[r²SCAN+U] Fe2Mo4O15 in P-6: E_form = -1.80 eV per atom
[r²SCAN+rVV10] FeGa2S4 in I-42m: net magnetization = 0.00 μB/atom
[r²SCAN+rVV10] Cu2ZnGeSe4 in I-4: atomic volume = 21.5 Å3/atom; vs experiment: Cu2ZnGeSe4 (I-42m): volume 21.73 Å³/atom (diffraction)
[r2SCAN meta-GGA] ScTiAs2 in R-3m: atomic volume = 18.8 Å3/atom
[r²SCAN+rVV10] ScSCl in Pmmn: E_form = -2.35 eV per atom
[r2SCAN meta-GGA] Sr2Al2O5 in Ima2: ρ_calc = 4.59 g/cm3, E_coh = 5.99 eV per atom
[DFT (PBE)] VOF in P-6m2: bulk modulus B = 143 GPa
[r²SCAN+U] Ra2FePdO6 in P2/c: E_form = -1.88 eV per atom